Simulation summary

## trigonal N₂PbSi (P3m1, no. 156), +1% biaxial strain in the (0001) plane
MACE-MPA-0+D3(BJ) (machine-learned potential) results
V/N: 16 Å^3/atom

## hexagonal MoReS₄ (P6̄m2, no. 187), at 4 GPa
r²SCAN+rVV10 results
mean density of states in a window of roughly ±0.2 eV centred on E_F: 0.469 states/eV per atom

## tetragonal O₆Pb₂SnTi (P4mm, no. 99)
DFT (LDA) results
a-axis lattice constant: 5.578 angstrom
lattice constant c: 4.111 angstrom
mass density: 8.788 g cm⁻³
average nearest-neighbor distance ⟨d_NN⟩: 2.036 angstrom

## monoclinic Al₃GaMg₂O₈ (Cm, no. 8), +0.75% uniaxial strain along [010]
DFT-PBEsol results
E_strained − E_unstrained: 0.237 meV atom⁻¹
uniaxial stress σ (positive in tension): 1.149 GPa

## GeCrTe3 (R-3), +2% biaxial strain in the (0001) plane, other dimensions held
DFT (LDA) results
maximum site-projected spin moment: 3.475 Bohr magnetons
observed: unstrained GeCrTe3 (layered van der Waals crystal, ferromagnetic, R-3): ordered moment = 3 μB (single crystal, for Cr, 10 K, magnetization)

## RuCo2NiSi8 (Cmmm), -1% biaxial strain in the (001) plane
DFT-PBE results
mean density of states in a window of roughly ±0.4 eV centred on E_F: 0.327 states/eV per atom

## FeCo2Sn3 (Cmmm), -0.5% uniaxial strain along [100]
DFT-PBE results
magnetization M: 0.3 μB/atom

## trigonal AlBGaN₃ (P3m1, no. 156)
HSE06@PBE results
theoretical band gap E_g: 4.6 eV